Computed values

| crystal | space group | case | theory | remark | atomic volume [Å³/atom] | experiment |
|---|---|---|---|---|---|---|
| C6H11Cl3O2 | P21/c | pressurized to 2 GPa | DFT (LDA) | - | 8 | C6H11Cl3O2 (P21/c) at ambient pressure: volume = 11.32 Å³/atom (223 K, diffraction) |
| bromoform (CHBr3) | P63 | - | MACE-MPA-0+D3(BJ) (machine-learned potential) | - | 27 | - |
| ScTiCu4In2 | P4/mmm | P4/mmm order with 100% unlike pairs | DFT-PBEsol | - | 15 | - |
| MgAl2SnO6 | P-3m1 | - | DFT-r2SCAN | - | 11 | - |
| ZnGa2GeO6 | P4/mmm | - | MACE-MPA-0 (machine-learned potential) | - | 11 | - |
| NaCdCl3 | R-3 | - | DFT-PBEsol | - | 24 | - |
| Zr2ZnAl | P4/mmm | - | DFT (LDA) | - | 18 | - |
| TaPtNi2 | P4/mmm | - | EAM (force field) | - | 13 | - |
| Sc2C | P-3m1 | - | HSEsol | - | 18 | - |
| Sr3AsClBr2 | P4/mmm | - | PET-OMat-S (machine-learned potential) | - | 35 | - |
| La2O2Cl5 | Cmmm | - | LDA+U | - | 47 | - |
| Ru3Ga2B2 | Cmmm | - | PET-MAD-S 1.6 (machine-learned potential) | - | 11 | - |
| Ta3As2 | P4/m | - | BEEF-vdW | - | 17 | - |
| K2MgCl2I2 | I4/mmm | - | DFT (LDA) | - | 29 | - |
| CsGeBiI6 | P-31m | - | DFT-HSE06 | - | 50 | - |
| CrNiSi | Pnma | spins up-down-up-down | DFT-r2SCAN | doubtful | 12 | - |
| MoMnFeGa | F-43m | - | DFT-HSE06 | - | 12 | - |
| Ni5Cu3In4 | P3m1 | - | DFT-PBEsol | - | 14 | - |
| TaNbNiAl | F-43m | - | DFT-PBEsol | - | 15 | - |
| ordered Sn0.5Si0.5O2 | Cmmm | - | DFT-PBEsol | - | 10 | - |
| rutile-type CuF2 | P42/mnm | - | DFT-r2SCAN | - | 11 | CuF2 (P21/c): volume = 11.45 Å³/atom (diffraction) |
| Co2PdGeSi2 | P4/mmm | pressurized to 12 GPa | PET-OMat-S (machine-learned potential) | doubtful: it relaxed to a cell whose proportions differ from the given one's by over 8% | 12 | - |
| Sr2VPtO6 | Fm-3m | - | PET-OMAD-S (machine-learned potential) | - | 12 | - |
| VOF2 | C2/c | - | AM05 | - | 12 | - |